Computed values

| Crystal | Space group | Theory | Remark | Result | expt. |
|---|---|---|---|---|---|
| Mg2ZnAs2 | P3m1 | GW (G0W0@HSE06) | - | computed VBM–CBM gap 1.52 eV | - |
| Cu$_2$MoO$_5$ | C2/m | r²SCAN+U+rVV10 | - | formation energy -1.32 eV atom⁻¹ | - |
| IrMg$_3$O$_6$ | R3 | r2SCAN | - | computed VBM–CBM gap 0.70 eV | - |
| Hg2CdZnS4 | I-42m | r²SCAN+rVV10 | - | magnetic moment 0.00 μB/atom | - |
| MnO$_4$V | Imma | r²SCAN+U | - | magnetic moment 0.00 μB/atom | - |
| (001)-oriented I$_8$In$_2$Sr surface | I422 | r²SCAN+rVV10 | - | surface formation energy 0.05 J/m2 | - |
| C$_3$GaTa$_4$ | P6$_3$/mmc | r2SCAN | - | magnetic moment 0.00 μB/atom | - |
| CoK$_4$Mo$_3$O$_{12}$ | P-1 | r²SCAN+U | - | maximum atomic magnetic moment μ$_{max}$ 2.54 μB; magnetization 0.00 T; ferromagnetic stabilization energy relative to the lowest competing magnetic order -0.9 meV per magnetic atom | - |
| spinel CrFeO$_4$Zn | Imma | HSE06 | - | computed VBM–CBM gap 2.69 eV | - |
| chalcopyrite CuAlS2 | I-42d | r2SCAN | - | mean atomic volume 18.3 Å3/atom | volume 18.38 Å³/atom (diffraction) |
| M'-YTaO4 | P2/c | r2SCAN | - | mean atomic volume 12.3 Å3/atom | volume 12.21 Å³/atom (diffraction) |
| NiOZr$_3$ | Cmcm | r2SCAN | - | G 76 GPa; Young's modulus 196 GPa | - |
| (110)-oriented AuCu I surface | - | r2SCAN | - | electron work function 4.88 eV | - |
| Al$_8$CoHf$_2$ | P4/mmm | r2SCAN | - | bulk modulus B$_0$ 120 GPa | - |
| Ca5P3H | P63/mcm | r²SCAN+rVV10 | - | magnetic moment 0.00 μB/atom | - |
| VFe4Co | P3m1 | r2SCAN | - | maximum atomic magnetic moment μ$_{max}$ 2.80 μB; magnetization 1.63 T; absolute spin polarisation at the Fermi level 12 % | - |
| (111)-oriented GaHf$_4$Ni surface | P4/mcc | r2SCAN | - | electron work function 3.77 eV | - |
| Ti6N5 | C2/m | r2SCAN | - | mean atomic volume 10.3 Å3/atom | - |
| (211)-oriented B2 CoFe surface | Pm-3m | r2SCAN | - | electron work function 4.22 eV | - |
| O$_5$Ti$_2$V | C2/c | r2SCAN | - | mean atomic volume 10.5 Å3/atom | - |
| rock-salt ThC | Fm-3m | r2SCAN | metallic, and in good metals electrons carry most of the heat | carrier thermal conductivity at 300 K according to the Wiedemann–Franz law 14.00 W m⁻¹ K⁻¹; Debye sound velocity 3.03 km/s; fastest elastic wave speed in any crystal direction 4.91 km/s; minimum sound velocity over all directions 2.55 km/s; Z$_{ac}$ (polycrystalline) 50.6 MRayl; minimum lattice thermal conductivity at 300 K (Cahill model) 0.73 W m⁻¹ K⁻¹ | - |
| scheelite-type CaMoO4 | I41/a | derived from the RPA on formation and cohesion (on r²SCAN's orbitals) | - | ΔE$_f$ per O atom (RPA) -3.94 eV | - |
| FeGaAl | Pmmm | r2SCAN | - | mean atomic volume 15.4 Å3/atom | - |
| NbTe$_4$Zr$_4$ | I4/m | r²SCAN+rVV10 | - | computed VBM–CBM gap 0.00 eV | - |
| AlBi2Ti4 | I4/mcm | r2SCAN | - | bulk modulus B$_0$ 84 GPa | - |
| CaO$_6$SnTi$_2$ | Pmc2$_1$ | G0W0 with the Bethe-Salpeter equation (from r²SCAN) | estimated for the indirect exciton, with the direct one at 2.95 eV | computed optical gap E$_{opt}$ from G_0W_0 plus the Bethe-Salpeter equation 2.80 eV | - |
| N$_3$ScZr$_2$ | Immm | r2SCAN | - | formation energy -2.05 eV atom⁻¹ | - |
| Ni$_4$Sb$_4$Zr$_3$ | I-42m | r²SCAN+DMFT at 600 K with a fixed double counting, paramagnetic | - | max. local √⟨m_z²⟩ (DMFT) 0.97 μB; maximum persistent local magnetic moment along one axis in the paramagnetic state (DMFT) 0.03 μB | - |
| Ni6O7 | P-1 | r²SCAN+U | - | maximum atomic magnetic moment μ$_{max}$ 1.66 μB; magnetization 0.00 T; ferromagnetic stabilization energy relative to the lowest competing magnetic order -53 meV per magnetic atom | - |
| GaGeNb | Fdd2 | r2SCAN | - | bulk modulus B$_0$ 148 GPa | - |
| tetraphosphorus nonasulfide | P2$_1$/c | r²SCAN+rVV10 | - | density 2.11 g/cm³; E$_{hull}$ (compound itself excluded from the hull) 0 meV/atom; cohesive energy 3.43 eV atom⁻¹ | P4S9 (phase not stated): density 2.08 g/cm³ |
| Fe$_3$Ni$_{12}$Zn | P4/mmm | r2SCAN | - | bulk modulus B$_0$ 206 GPa | - |